Q: What does LDA give for the (100) surface of Zn5Se2Te3 (Imm2) (8.3 Å film)?
A: The calculated minimum vertical band gap is 1.952 eV.

Task: estimate the HSE06 result for MgZn<sub>3</sub>SSe<sub>3</sub> (010) (#8) (10.0 Å film).
Answer: calculated minimum vertical band gap 3.259 eV

Task: estimate the HSE06 result for TaOsSb (110) (#216) (13.1 Å film).
Answer: calculated minimum vertical band gap 0.592 eV

Task: estimate the LDA result for NaIBr<sub>2</sub> (#194).
Answer: calculated minimum vertical band gap 0.931 eV

Task: estimate the HSE06 result for MgSn<sub>5</sub>Te<sub>6</sub> (010) (#12) (19.8 Å film).
Answer: calculated minimum vertical band gap 0.688 eV

Q: What does HISS+SOC give for half-Heusler LiZnAs (F-43m)?
A: The calculated minimum vertical band gap is 1.786 eV.
As measured, it has a band gap of 1.51 eV.

Task: estimate the HSE06+D3 result for GaSBr (#31).
Answer: calculated minimum vertical band gap 3.425 eV

Task: estimate the HISS result for a (001) film of LaBiO4 (about 10 Å thick (on the ordered crystal's own axes), with S for the outermost O).
Answer: calculated minimum vertical band gap 1.710 eV

Q: What does HSE06 give for InGaSe<sub>3</sub> (#9)?
A: The calculated minimum vertical band gap is 1.794 eV.

Q: What does r²SCAN+rVV10 give for Ba<sub>2</sub>SnBi<sub>2</sub> (100) (#36) (9.4 Å film)?
A: The calculated minimum vertical band gap is 0.687 eV.

Q: What does PBEsol+D3(BJ) give for CuAlSTe (#9)?
A: The calculated minimum vertical band gap is 1.177 eV.

Q: What does r2SCAN give for CsPb<sub>2</sub>F<sub>5</sub> (100) (#139) (4.7 Å film) (remark: doubtful: the cells may differ in a second way, such as a distortion that only some of them made, so their differences needn't come from the stated change)?
A: The calculated minimum vertical band gap is 5.405 eV.

Q: What does HSE06 give for Ga<sub>3</sub>N<sub>2</sub>P (11-20) (#156) (10.2 Å film)?
A: The calculated minimum vertical band gap is 0.983 eV.

Q: What does HSEsol give for a 2D form of HfSn<sub>2</sub>S<sub>3</sub>Se<sub>3</sub> (#146) (1 layer)?
A: The calculated minimum vertical band gap is 1.683 eV.

Task: estimate the HSE12s+SOC result for NaAuSe<sub>2</sub> (010) (#14) (12.5 Å film).
Answer: calculated minimum vertical band gap 0.713 eV

Q: What does r²SCAN+D3(BJ) give for In<sub>2</sub>AlNP<sub>2</sub> (#44)?
A: The calculated minimum vertical band gap is 0.406 eV.

Task: estimate the HSE03 result for Cd<sub>4</sub>ZnS<sub>4</sub>Te (100) (#44) (8.3 Å film).
Answer: calculated minimum vertical band gap 1.609 eV

Task: estimate the v2-sregTM result for a 2D form of TiS<sub>2</sub> (#160) (5 layers) (remark: doubtful: the gap is so narrow that the bands may be crossed or inverted).
Answer: calculated minimum vertical band gap 0.762 eV

Q: What does GW (G0W0@PBEsol) give for Sr<sub>4</sub>PbSe<sub>5</sub> (100) (#87) (4.9 Å film)?
A: The calculated minimum vertical band gap is 2.174 eV.

Task: estimate the HISS+SOC result for CdHg<sub>2</sub>ZnS<sub>4</sub> (100) (#121) (8.6 Å film).
Answer: calculated minimum vertical band gap 2.404 eV

Q: What does HSE06 give for Rb<sub>4</sub>OBr<sub>2</sub> (100) (#139) (8.1 Å film)?
A: The calculated minimum vertical band gap is 1.484 eV.

Task: estimate the HISS result for the (11-20) surface of CuCoS2 (R-3m) (11.6 Å film).
Answer: calculated minimum vertical band gap 1.960 eV

Task: estimate the HISS result for Y<sub>5</sub>ScN<sub>6</sub> (010) (#12) (15.3 Å film).
Answer: calculated minimum vertical band gap 1.523 eV

Q: What does r2SCAN give for K<sub>2</sub>HgCl<sub>4</sub> (001) (#12) (13.8 Å film)?
A: The calculated minimum vertical band gap is 3.344 eV.

Q: What does LDA give for Li<sub>2</sub>CN<sub>2</sub> (100) (#139) (7.3 Å film)?
A: The calculated minimum vertical band gap is 3.583 eV.

Q: What does PBEsol give for Sr4CaS5 (I4/mmm)?
A: The calculated minimum vertical band gap is 2.315 eV.

Q: What does HSE06@PBE give for BiSeI (010) (#62) (6.3 Å film)?
A: The calculated minimum vertical band gap is 2.191 eV.
Measurements on BiSeI (Pnma) find a smallest direct gap of 1.39 eV (film, room-temperature photoluminescence peak).

Q: What does HSE12 give for CoPSe (001) (#61) (11.1 Å film)?
A: The calculated minimum vertical band gap is 1.768 eV.

Task: estimate the HSE06 result for BaCaCdPAs (Cmc21).
Answer: calculated minimum vertical band gap 1.616 eV

Task: estimate the HSEsol result for CdTiTeO<sub>6</sub> (11-20) (#149) (5.2 Å film).
Answer: calculated minimum vertical band gap 3.630 eV

Task: estimate the HSE06 result for CdHg<sub>2</sub>S<sub>3</sub> (010) (#9) (6.2 Å film).
Answer: calculated minimum vertical band gap 1.935 eV

Task: estimate the HSE06 result for Tl<sub>6</sub>SePo<sub>2</sub> (001) (#12) (8.2 Å film).
Answer: calculated minimum vertical band gap 0.958 eV